Calculated properties

Formula	Symmetry	Theory	Volume [Å³ per atom]	lab value
monoclinic zirconium titanium germanide (Zr2Ti3Ge4)	P2_1/c	r2SCAN	17	-
triclinic indium orthovanadate	P-1	r2SCAN	11	InVO4 (Cmcm): volume 13.53 Å³/atom (diffraction)
monoclinic BaBe(PO4)F	Cc	r2SCAN0	12	BaBe(PO4)F (P1): volume 12.49 Å³/atom (diffraction)
tetragonal titanium niobium silicide (Ti2NbSi2)	P4/mbm	r2SCAN	15	-